Calculated properties

Al4TeSeS2 in P3m1, +1.5% uniaxial deformation along [1-100]
functional: DFT (LDA)
calculated smallest direct gap: 0.836 eV

Tl2Ti3MnO9 in C2/m
functional: PBE+U
largest spin moment on one atom: 3.110 μB

L10 TiGa in P4/mmm
functional: DFT-PBEsol
density of states within about 0.2 eV of the Fermi level: 0.706 states/eV per atom
mean Fermi velocity: 4.179 10⁵ m/s
shear modulus (Hill average): 76.48 GPa
Young's modulus (Hill average): 191.8 GPa
elastic constant C11: 215.0 GPa
elastic constant C12: 72.81 GPa

monoclinic nickel tungstate
functional: DFT-PBE
largest spin moment on one atom: 1.555 μB
lab value: ordered moment 2.25 μB (single crystal, for Ni, single-crystal neutron diffraction)

RuPtNi2Ge4 in Pm
functional: PW91
calculated band gap: 0.00 eV

In2ScLaO6 in P-6m2
functional: DFT-r2SCAN
hole mass (harmonic mean over directions): 0.884 m_e
shear modulus (Hill average): 21.25 GPa
Young's modulus (Hill average): 60.58 GPa
elastic constant C11: 190.8 GPa
elastic constant C12: 179.2 GPa

Mg3ZnS4 in C2/m, (010) plane strained biaxially by +2.4%
functional: DFT-r2SCAN
calculated smallest direct gap: 2.355 eV

alpha-quartz germanium dioxide in P3221
functional: rigid-ion Morse (force field)
volume: 16.6 Å³ per atom
lab value: volume 13.54 Å³/atom (298 K, diffraction)